DFT results

FeF₃ in R32, No. 155 / PBE+U / volume per atom: 15 A^3/atom [observed: FeF3 (R-3c): volume = 12.98 Å³/atom (diffraction)]
Cs₂PdSe₄ in C2/m, No. 12 / r²SCAN+rVV10 / volume per atom: 33 A^3/atom
CaGd₄O₄(BO₃)₂ in P1̄, No. 2 / r2SCAN meta-GGA / volume per atom: 14 A^3/atom
V5Ge3 in I4/mcm, no spin / r2SCAN meta-GGA / volume per atom: 14 A^3/atom [observed: V5Ge3 (P63/mcm): volume = 14.23 Å³/atom (diffraction)]
MgTeO₃ in P6₃mc, No. 186 / DFT (PBE) / volume per atom: 15 A^3/atom
BaAu(CN)₃ in P2₁/m, No. 11 / r2SCAN meta-GGA / volume per atom: 19 A^3/atom
K₂BaO₂ in P3̄m1, No. 164 / r²SCAN+rVV10 / volume per atom: 21 A^3/atom
Na5Co2S4Br in I4mm / r2SCAN meta-GGA / volume per atom: 21 A^3/atom
AlSbO3 in R-3 / optB86b-vdW / volume per atom: 14 A^3/atom
SrP2N4 in P6322 / r2SCAN meta-GGA / volume per atom: 12 A^3/atom
FeOF in Pca2₁, No. 29 / r²SCAN+U / volume per atom: 11 A^3/atom
Cu3ScS3 in R-3 / r²SCAN+rVV10 / volume per atom: 16 A^3/atom
Br₂·H₂O in C2/c, No. 15 / r²SCAN+rVV10 / volume per atom: 18 A^3/atom
NaAl₃P₂S₂ in P4̄m2, No. 115 / r2SCAN meta-GGA / volume per atom: 22 A^3/atom
RbFeAl₂F₉ in Cmmm, No. 65 / DFT (PBE) / volume per atom: 14 A^3/atom
NaTiF₅ in P1̄, No. 2 / r²SCAN+rVV10 / volume per atom: 14 A^3/atom
PtPaSe4 in P2/m / r²SCAN+rVV10 / volume per atom: 25 A^3/atom
NaAg₃Bi₂O₆ in P6₃22, No. 182 / r2SCAN meta-GGA / volume per atom: 17 A^3/atom
Li₃TaTe₄ in P4̄3m, No. 215 / r2SCAN meta-GGA / volume per atom: 37 A^3/atom
InNbO3 in C2/m / DFT (PBE) / volume per atom: 20 A^3/atom
K₂NaGaP₂ in Ibam, No. 72 / r2SCAN meta-GGA / volume per atom: 25 A^3/atom [observed: volume = 25.56 Å³/atom (diffraction)]
U3Co2Si7 in Cmmm / r2SCAN meta-GGA / volume per atom: 16 A^3/atom
MnAl₂Te₄ in I4̄2m, No. 121 / r2SCAN meta-GGA / volume per atom: 32 A^3/atom
HgAl₂O₄ in C2/m, No. 12 / r2SCAN meta-GGA / volume per atom: 11 A^3/atom
ordered SnSe₀.₅S₀.₅ in P2₁/m, No. 11 / vdW-DF-cx / volume per atom: 25 A^3/atom
NiOs₃Si₄ in R3, No. 146 / r2SCAN meta-GGA / volume per atom: 13 A^3/atom
Cs₂CrI₄ in P2₁/m, No. 11 / DFT (PBE) / volume per atom: 52 A^3/atom
Li in Im-3m / r2SCAN meta-GGA / volume per atom: 21 A^3/atom [observed: volume = 21.61 Å³/atom (293 K, diffraction)]
Li₂HgCl₄ in I4̄, No. 82 / r²SCAN+rVV10 / volume per atom: 24 A^3/atom
V₂Os₃Si in I4/mmm, No. 139 / r2SCAN meta-GGA / volume per atom: 13 A^3/atom
Cs₃CoO₃(O₂) in Ima2, No. 46 / r²SCAN+U / volume per atom: 26 A^3/atom
K₄BeN₂ in R3̄m, No. 166 / HSE06 hybrid DFT / volume per atom: 21 A^3/atom